Crystal & Space group & System & observed & Functional & Result \\
\hline
Ba₃Sn₂Ge₂ & Immm, No. 71 & - & - & GGA-PBEsol & volume per atom 33 A^3/atom \\
FeCo₂PtN & P4/mmm, No. 123 & +2% biaxial (001) strain at constant perpendicular cell length & - & HSE & computed E_gap 0.0 eV \\
CrPd2Zn6 & C2/m & on the lattice of CrPd2Au6 & - & GGA-PBEsol & computed E_gap 0.0 eV \\
cadmium titanium oxide & Pnma, No. 62 & - & band gap 2.8 eV (powder, diffuse reflectance) & TPSS & computed minimum vertical band gap 2.279 eV \\